Q: What does HSE12 give for a nanosheet of BiSeI in P2_1/m, no. 11 (1 layer)?
A: The computed Eg^dir is 2.897 eV.
When BiSeI (Pnma) is measured, the smallest direct gap is 1.39 eV (film, room-temperature photoluminescence peak).

Q: What does DFT-r2SCAN give for the (10-10) surface of NaGeSb in P6_3mc, no. 186 (7.0 Å film)?
A: The computed Eg^dir is 0.909 eV.

Q: What does DFT-HSE06 give for the (010) surface of BaCaCdAsBi in Cmc2_1, no. 36 (9.3 Å film)?
A: The computed Eg^dir is 0.474 eV.

Q: What does DFT-HSE06 give for the (100) surface of LaAuO3 (lanthanum gold oxide) in P2_1/m, no. 11 (7.6 Å film)?
A: The computed Eg^dir is 3.333 eV.

Task: estimate the HISS+SOC result for the (010) surface of Cs2TiF4Cl2 in C2/m (10.3 Å film).
Answer: computed Eg^dir 5.459 eV

Task: estimate the DFT-r2SCAN result for the (11-20) surface of ordered In0.5Ga0.5P in P3m1, no. 156 (8.0 Å film).
Answer: computed Eg^dir 2.132 eV
Experiment gives bulk In0.5Ga0.5P (alloy, F-43m) a band gap of 1.9 eV (298 K, direct, disordered, lattice-matched to GaAs, spectroscopic ellipsometry).

Q: What does HISS+SOC give for the (010) surface of Sr4BiBr5 (strontium bismuth bromide) in C2/m, no. 12 (9.2 Å film)?
A: The computed Eg^dir is 1.227 eV.

Q: What does DFT-HSE06 give for the (11-20) surface of InSbSnS in R3m, no. 160 (7.1 Å film)?
A: The computed Eg^dir is 1.071 eV.

Q: What does DFT-HSE06 give for the (11-20) surface of RbKZn2P2 in P-3m1 (8.1 Å film)?
A: The computed Eg^dir is 1.996 eV.

Q: What does DFT-HSE06 give for In4AlPAs4 in I-4m2, no. 119?
A: The computed Eg^dir is 0.954 eV.

Q: What does DFT-PBEsol give for the (110) surface of Al2CS in I-42d, no. 122 (10.6 Å film)?
A: The computed Eg^dir is 1.355 eV.

Task: estimate the DFT (LDA) result for the (001) surface of RbAgS3 in C2/c (14.0 Å film).
Answer: computed Eg^dir 1.631 eV

Task: estimate the DFT-r2SCAN result for Cu2CrSe4 in I-42m.
Answer: computed Eg^dir 0.483 eV

Q: What does DFT-r2SCAN give for the (10-10) surface of CaCuAs (calcium copper arsenide) in P-62m, no. 189 (11.7 Å film) (remark: doubtful: the gap is so narrow that the bands may be crossed or inverted)?
A: The computed Eg^dir is 0.045 eV.

Q: What does DFT-HSE06 give for the (11-20) surface of MgBeZnTe3 (magnesium beryllium zinc telluride) in P3m1, no. 156 (8.5 Å film)?
A: The computed Eg^dir is 3.158 eV.

Task: estimate the DFT-r2SCAN result for the (11-20) surface of MgCd2STe2 in P3m1, no. 156 (4.4 Å film).
Answer: computed Eg^dir 2.752 eV